DFT results

DFT (PBEsol) gives HfIrSn [No. 189] (compare: structure) a GGA-PBEsol atomic volume of 18.64 Å³/atom and an energy of formation ΔE_f (GGA-PBEsol) of -0.704 eV/atom.
DFT (PBEsol) gives Heusler Cu2ZrAl (compare: elements) a GGA-PBEsol atomic volume of 14.69 Å³/atom and an energy of formation ΔE_f (GGA-PBEsol) of -0.377 eV/atom.
DFT (PBEsol) predicts that NaMoO2(PO4) [Fddd] (compare: structure) has a GGA-PBEsol atomic volume of 14.60 Å³/atom and an energy of formation ΔE_f (GGA-PBEsol) of -2.142 eV/atom. In the lab, NaMoO2(PO4) (P21/c) shows a volume of 12.76 Å³/atom (diffraction).
DFT (PBEsol) gives HfV2 [I41/amd] (compare: elements) a GGA-PBEsol atomic volume of 15.71 Å³/atom, an energy of formation ΔE_f (GGA-PBEsol) of 0.034 eV/atom and a highest PBEsol on-site magnetic moment of 0.00 μ_B. Experiment gives HfV2 (Fd-3m) a volume of 16.97 Å³/atom (diffraction).
DFT (PBEsol) predicts that BaPaRhIr [Pmmn] (compare: elements) has a GGA-PBEsol atomic volume of 24.88 Å³/atom and an energy of formation ΔE_f (GGA-PBEsol) of -0.553 eV/atom.